| Crystal | Symmetry | Functional | Volume [Å³ per atom] | experiment |
|---|---|---|---|---|
| CaPt$_{3}$Ga$_{2}$ | P6/mmm, No. 191 | r2SCAN meta-GGA | 17.8 | - |
| CsBiHgSe$_{3}$ | Cmcm, No. 63 | r2SCAN+rVV10 | 31.8 | - |
| bunsenite (nickel(II) oxide) | - | r2SCAN meta-GGA | 9.0 | volume = 9.12 Å³/atom (diffraction) |
| ZnInAsTe | Pca2$_{1}$, No. 29 | r2SCAN meta-GGA | 28.5 | - |
| TmCuAl | P$\bar{6}$2m, No. 189 | r2SCAN meta-GGA | 18.2 | - |
| MgMo2O4 | Fd-3m | HSE06 hybrid DFT | 11.6 | - |
| Cs$_{2}$AuZn$_{2}$ | P3m1, No. 156 | rev-vdW-DF2 | 40.0 | - |
| Sc3Hf2N4 | C2/m | r2SCAN meta-GGA | 12.8 | - |